DFT results

crystal  symmetry  system  lab value  functional  remark  volume per atom [Å³ per atom]
w-boron nitride  P6₃mc  +1.2% [11̄00] uniaxial strain  unstrained BN (F-43m): volume = 5.91 Å³/atom (diffraction)  revPBE  -  6.1
Co₃Cu₃Ni₄  P3m1  -3% (0001) biaxial strain  -  EAM (force field)  -  10.8
Bi₃LaO₈  Cm  +4.5% (100) biaxial strain  -  GGA-PBEsol  -  15.7
AlPS4  I222  -  AlPS4 (P222): volume = 23.99 Å³/atom (diffraction)  DFT-LDA  doubtful: it relaxed to a cell whose proportions differ from the given one's by over 8%  22.5
ordered Si₀.₅Sn₀.₅  I4̄m2  -  -  PET-OMat-S (machine-learned potential)  -  22.0
ordered Si₀.₂₅Ge₀.₇₅O₂  Immm  -  -  GGA-PBEsol  -  9.0
N₃VW₂  Amm2  -  -  PET-MAD-S 1.6 (machine-learned potential)  -  9.7
KLuO₆Ti₂  Amm2  -  -  GGA-PBE  -  12.2
Ba₂Bi₂O₂Se₃  C2/m  +0.75% [010] uniaxial strain  unstrained Ba2Bi2O2Se3 (P21/c): volume = 26.45 Å³/atom (295 K, diffraction)  GGA-PBEsol  -  26.2
CN₃Ti₄  Pmmm  -  -  GGA-PBEsol  -  9.4
InLiSeTe  I2₁2₁2₁  +1.5% (001) biaxial strain  -  AM05  -  30.3
Sn  I4/mmm  -  Sn (I41/amd): volume = 27.06 Å³/atom (298 K, diffraction)  r²SCAN  -  37.5
Ba₃Hf₂O₉Pb  P4/mmm  -  -  MACE-MPA-0 (machine-learned potential)  -  15.4
AuCuSn₂  P3̄m1  +1.6% (0001) biaxial strain  -  GGA-PBE  -  21.9
GaN (gallium nitride)  -  -  volume = 11.52 Å³/atom (diffraction)  revPBE+D3(BJ)  -  11.6
alpha-quartz germania  P3₂21  -  volume = 13.54 Å³/atom (298 K, diffraction)  SCAN  -  13.4
TaNbO5  Cm  -2.25% biaxial strain in the (001) plane  -  PET-MAD-S 1.6 (machine-learned potential)  -  17.1
HfO₄V  Pc  -0.75% (010) biaxial strain  -  GGA-PBEsol  -  10.4
Mg₆N₂PSb  P4/mmm  -3.6% [110] uniaxial strain  -  GGA-PBEsol  -  15.0
CNNbZr  P4/mmm  -  -  r²SCAN  -  11.7
SbHF2  P4/mmm  -  -  GGA-PBE  -  20.2
NTiZr  Cmmm  +1% [010] uniaxial strain  -  PET-OMAD-S (machine-learned potential)  -  13.9
NiPd₄Pt₃Si₈  Pm  -3% [100] uniaxial strain  -  MACE-MPA-0 (machine-learned potential)  -  14.5
Bi2O2Se  I4/mmm  +1.5% uniaxial strain along [001]  unstrained Bi2O2Se (I4/mmm): volume = 18.49 Å³/atom (diffraction)  MACE-MPA-0+D3(BJ) (machine-learned potential)  -  18.6